DFT results

We ran hybrid DFT (HSE06) on chalcopyrite lithium gallium telluride and found that its calculated minimum direct band gap is 2.64 eV. Experiment gives it a band gap of 2.31 eV (chalcopyrite). We ran hybrid DFT (HSE06) on In₄CdSb₄S (#160) and found that its calculated minimum direct band gap is 0.29 eV. When α-silicon nitride is calculated with hybrid DFT (HSE06), the calculated minimum direct band gap is 6.21 eV, the ρ_calc is 3.19 g cm⁻³ and the formation energy with respect to competing phases is -509 meV/atom. Experimentally, it has an optical gap of 5.6 eV (powder, diffuse reflectance edge) and a density of 3.18 g/cm³ (α, x-ray diffraction). When ordered Hg₀.₅Cd₀.₅Te₀.₅S₀.₅ (#160) is calculated with HSE06+D3, the calculated minimum direct band gap is 0.37 eV, the calculated band gap including spin-orbit coupling is 0.07 eV, the ρ_calc is 6.80 g cm⁻³ and the formation energy with respect to competing phases is 82 meV/atom. We ran HSE06+D3 on MgGeAs₂ (magnesium germanium arsenide) (#122) and found that its calculated minimum direct band gap is 1.78 eV, its calculated band gap including spin-orbit coupling is 1.72 eV, its ρ_calc is 4.33 g cm⁻³ and its formation energy with respect to competing phases is 33 meV/atom. We ran hybrid DFT (HSE06) on Ba₂SiS₄ (barium thiosilicate) (#62) and found that its calculated minimum direct band gap is 4.10 eV. When SrZn2As2 (P-3m1) is calculated with hybrid DFT (HSE06), the calculated minimum direct band gap is 1.15 eV and the calculated band gap including spin-orbit coupling is 1.04 eV. When 2H-MoSe2 (P63/mmc) is calculated with r²SCAN+rVV10, the calculated minimum direct band gap is 1.49 eV. Experiment gives it a smallest direct gap of 1.54 eV (spectroscopic ellipsometry). We ran DFT (r2SCAN) on ordered K₀.₂₅Na₀.₇₅Li₃SiO₄ (#87) and found that its calculated minimum direct band gap is 5.69 eV. We ran hybrid DFT (HSE06) on Sb₃AsTe₆ (#8) and found that its calculated minimum direct band gap is 0.53 eV and its calculated band gap including spin-orbit coupling is 0.16 eV. We ran hybrid DFT (HSE06) on Li3Bi5(PO4)6 (P1) and found that its calculated minimum direct band gap is 5.68 eV, its calculated band gap including spin-orbit coupling is 4.85 eV, its ρ_calc is 5.22 g cm⁻³ and its formation energy with respect to competing phases is 35 meV/atom. We ran hybrid DFT (HSE06) on Ca2Ta2O7 (Fd-3m) and found that its calculated minimum direct band gap is 3.78 eV and its calculated band gap including spin-orbit coupling is 3.74 eV.